formula & space group & method & volume [Å^3/atom] & experiment \\
\hline
Sr8Si3GeO16 & P1 & SevenNet-0+D3(BJ) (machine-learned potential) & 14 & - \\
TaV3Co2 & Fmm2 & r2SCAN meta-GGA & 13 & - \\
monoclinic SnPb$_{5}$S$_{6}$ & P2/m, monoclinic & r2SCAN meta-GGA & 26 & - \\
monoclinic Zr$_{5}$HfC$_{4}$ & C2/m, monoclinic & r2SCAN meta-GGA & 16 & - \\
BaAs2Te2Se6 & P-1 & DFT (PBEsol) & 29 & - \\
hexagonal Ga$_{3}$HgAgBa & P6$_{3}$/mmc, hexagonal & HSE12s & 23 & - \\
trigonal RhNaRb$_{2}$Cl$_{6}$ & P$\bar{3}$m1, trigonal & PET-OMAD-S (machine-learned potential) & 28 & - \\
NbRh2Al & P4/mmm & DFT (PBEsol) & 14 & - \\
rhombohedral La$_{4}$Ba$_{3}$O$_{9}$ & R3, rhombohedral & r2SCAN meta-GGA & 20 & - \\
orthorhombic Sn$_{2}$Pb$_{2}$SeS$_{3}$ & Cmmm, orthorhombic & PET-OMAD-S (machine-learned potential) & 25 & - \\
monoclinic Y$_{6}$AsBi$_{5}$ & C2/m, monoclinic & SevenNet-l3i5 (machine-learned potential) & 31 & - \\
monoclinic CrV$_{7}$C$_{4}$O$_{4}$ & Cm, monoclinic & DFT (PBEsol) & 9 & - \\
AlGeO3 & P-31m & r2SCAN meta-GGA & 12 & - \\
monoclinic Hg$_{6}$Cd$_{4}$Se$_{4}$TeS$_{5}$ & Pm, monoclinic & Stillinger-Weber (force field) & 27 & - \\
MgNiN & P4/mmm & PET-OMat-S (machine-learned potential) & 12 & - \\
cubic inverse perovskite Ca$_{3}$SiO & - & DFT (PBEsol) & 20 & Ca3SiO (Pnma): volume = 20.98 Å³/atom (diffraction) \\